Simulation summary

the (11-20) Hf2ZrTiN4 surface [R-3m, rhombohedral] (7.9 Å film) was studied in rev-vdW-DF2, where its mean density of states in a window of roughly ±0.2 eV centred on EF equals 0.536 states/eV per atom.
Ti2Ni-type Hf2Pt was studied in BLYP (remark: doubtful: it includes the strain energy of another functional's geometry), where its formation energy equals -0.78 eV/atom.
Sb substituting for Bi (site 1 of 2) in a sheet of SnGeBi4Te8 (12.5% Sb) was studied in r2SCAN+SOC, where its ionization energy equals 4.97 eV.
Ca3SiN3 [R-3] was studied in DFT-r2SCAN, where its cell volume per atom equals 15.4 Å³/atom.
Within AK13, Y_V in LuVO4 [C2/c, monoclinic] (1 in 4) is found to have a total magnetization of the cell of 2.001 μ_B and a largest local spin magnetic moment μ_spin of 0.594 μ_B.
NiTi [I4/mmm, tetragonal] was studied in DFT-r2SCAN, where its cell volume per atom equals 13.4 Å³/atom. In experiments on NiTi (P21/m), the volume is 13.68 Å³/atom (diffraction).
the (11-20) YNi2CuGa4 surface [R-3m, rhombohedral] (4.1 Å film) was studied in DFT-r2SCAN, where its computed energy gap equals 0.00 eV.
Neutral V_S in MoSSe [Pmma, orthorhombic] (24-atom cell) was studied in r2SCAN+D3(BJ), where its average outward relaxation of the first-neighbor shell around the defect equals -0.025 Å and its maximum host-atom displacement Δr_max equals 0.070 Å.